crystal  symmetry  system  method  remark  result  experiment
TiHfO4  Pnc2  on the lattice of SnHfO4  GGA-PBEsol  -  static εr 50.5  unstrained TiHfO4 (alloy, Pbcn): static permittivity = 33 (293 K, dielectric measurement at 1 kHz)
YGaIn2N4  #6  -  r²SCAN  -  volume 15.0 Å3/atom  -
wurtzite BeO  -  +1.6% biaxial strain in the (10-10) plane  MACE-MPA-0 (machine-learned potential)  -  volume 7.2 Å3/atom  unstrained BeO (P63mc): volume = 6.90 Å³/atom (diffraction)
NbTa3N4O4  #8  +3% biaxial strain in the (001) plane  r²SCAN  -  volume 14.1 Å3/atom  -
M'-TaYO4  -  +1.6% biaxial strain in the (001) plane, other dimensions held  HSE06@PBE  -  computed minimum direct band gap 6.273 eV  unstrained TaYO4 (C2/c): optical gap = 5.0 eV (single crystal, absorption edge from Tauc plots of polarized transmittance)
AlFeBi2O6  #146  -1.5% uniaxial strain along [0001]  HSEsol  not the ground state  magnetic moment per atom 0.50 μB/atom  -
Pt4CoAl3  P3m1  -  PET-OMat-S (machine-learned potential)  -  bulk modulus B0 170 GPa  -
wurtzite-derived MgGeN2  -  -2.25% biaxial strain in the (001) plane, other dimensions held  TPSS  -  CBM effective mass 0.24 m_e  -